Calculated properties

RuOF3 in C2; r2SCAN; atomic volume: 12.2 Å³/atom
Li2Ca2Ta3O10 in I4/mmm; r2SCAN; atomic volume: 12.0 Å³/atom [measured: volume 11.85 Å³/atom (diffraction)]
Co2P3O10 in P21/m; r2SCANh; atomic volume: 11.2 Å³/atom
SnP2Se6 in P-31c; r2SCAN+rVV10; atomic volume: 26.1 Å³/atom
Ca3Co4Ga4 in I-43m; r2SCAN; atomic volume: 18.2 Å³/atom
MgFeV2O8 in P-1; r2SCAN+U; atomic volume: 11.8 Å³/atom
BiCmBr6 in Amm2; r2SCAN+rVV10; atomic volume: 29.4 Å³/atom
B2AsP in Pna2_1; r2SCAN; atomic volume: 12.6 Å³/atom
CuMoO4 in P42/m; r2SCAN; atomic volume: 22.8 Å³/atom [measured: CuMoO4 (P-1): volume 11.13 Å³/atom (diffraction)]
CaMnGe2O6 in C2/c; r2SCAN+U; atomic volume: 12.4 Å³/atom
RbAu3P6 in P2/m; r2SCAN; atomic volume: 23.7 Å³/atom
CaI2 in P-3m1; r2SCAN+rVV10; atomic volume: 40.2 Å³/atom